Calculated properties

Ba2Zn11Mn2As2Te6Se6 (P-4m2); r2SCAN+rVV10; net spin moment: 0.0 μB per atom
CuTiO3 (Cc); r2SCAN+U; energy by which the lowest altermagnetic ordering is favored over its best non-AM competitor: -4.2 meV per magnetic atom
YAl₂N₃ (Cmc2₁, #36); hybrid DFT (HSE06); theoretical VBM–CBM gap: 3.4 eV
Cs3Sb2I9 (P-3m1); HSEsol; volume: 45 A^3/atom; vs lab value: volume 46.04 Å³/atom (diffraction)
ScWCu₂C (C2/m, #12); DFT (r2SCAN); volume: 13 A^3/atom
Li₂BiIO₅ (P1, #1); DFT (r2SCAN); volume: 13 A^3/atom
Ag₂Mg₂SiO₅ (Cc, #9); DFT (r2SCAN); formation enthalpy: -2.2 eV atom⁻¹
Sr2NiSi (R3m); r2SCAN+rVV10 (remark: the magnetic order is undecided); net spin moment: 0.1 μB per atom
NiVTeS₃ (P3m1, #156); r2SCAN+rVV10; volume: 19 A^3/atom
Fe₃MoO₆ (Ia3̄, #206), (1 1 0) surface; DFT (r2SCAN); surface energy σ: 1.0 J/m^2
K2Ca2NClF2 (R-3m); DFT (r2SCAN); formation enthalpy: -2.3 eV atom⁻¹
Ba(O₂)₃ (C2/c, #15); DFT (r2SCAN); energy by which the lowest altermagnetic ordering is favored over its best non-AM competitor: -2.1 meV per magnetic atom
LaLuTe3 (Cmcm); r2SCAN+rVV10; net spin moment: 0.0 μB per atom
SrCa₂Fe₆As₆ (C2/m, #12); DFT (r2SCAN); theoretical density: 5.53 g cm⁻³; energy relative to competing phases: 8 meV/atom; energy of cohesion: 4.01 eV atom⁻¹; total density of states (TDOS) at E_F: 0.10 per eV per atom
Ti₄Mn₄Al (Pmma, #51); DFT (PBEsol); bulk modulus B: 172 GPa
bismuth diselenide (C2/m, #12); G₀W₀@r2SCAN (with r2SCAN's spin-orbit coupling added); theoretical E_g^dir (G0W0+SOC): 1.14 eV; theoretical E_g,dir − E_g (G0W0+SOC): 0.02 eV
MgNi₃Fe₅Cr₃O₁₆ (Cm, #8); DFT (r2SCAN); theoretical density: 5.20 g cm⁻³; energy relative to competing phases: 3 meV/atom; energy of cohesion: 5.29 eV atom⁻¹
SrCd₂O₃ (Cmcm, #63); DFT (r2SCAN); net spin moment: 0.0 μB per atom
Co₂Pd₇Te₆ (C2, #5); DFT (r2SCAN); bulk modulus B: 79 GPa
TlFeO(CO₃) (P2/c, #13); r2SCAN+U; maximum local moment m_max: 3.93 μB; μ_0M: 0.00 T; ferromagnetic stabilization energy relative to the lowest competing magnetic order: -175 meV per magnetic atom
Li₁₀Rh₂H₇ (P4/mmm, #123); DFT (r2SCAN); volume: 10 A^3/atom
BiPt₂O₄ (I4₁/a, #88); DFT (r2SCAN); theoretical density: 12.34 g cm⁻³; energy relative to competing phases: -13 meV/atom; energy of cohesion: 4.44 eV atom⁻¹; total density of states (TDOS) at E_F: 0.31 per eV per atom
Cu2SiO3(SeO3) (P21/c); r2SCAN+rVV10; net spin moment: 0.0 μB per atom
GdFe3B2 (P6/mmm), (10-11) surface; DFT (r2SCAN); surface energy σ: 2.0 J/m^2
C16TeS2 (P-1), (001) surface; r2SCAN+rVV10; vacuum work function: 3.8 eV
ZrTiCr₂Ge₂ (I4mm, #107); DFT (r2SCAN); formation enthalpy: -0.5 eV atom⁻¹
Zr₄PtGa₃ (Imm2, #44), (1 1 2) surface; DFT (r2SCAN); surface energy σ: 1.6 J/m^2
Ti8N9 (P-3m1), no spin; DFT (r2SCAN); volume: 10 A^3/atom
NiAuO₂(NO₃) (P1̄, #2); r2SCAN+rVV10; maximum local moment m_max: 1.63 μB; μ_0M: 0.00 T; ferromagnetic stabilization energy relative to the lowest competing magnetic order: -5 meV per magnetic atom
Na₄MgWO₆ (Fdd2, #43), (0 1 1) surface; r2SCAN+rVV10; surface energy σ: 1.1 J/m^2
Pd₈Si (Pbcm, #57); DFT (r2SCAN); formation enthalpy: -0.3 eV atom⁻¹
Ta₃W (P4/nmm, #129), (0 0 1) surface; DFT (r2SCAN); surface energy σ: 2.8 J/m^2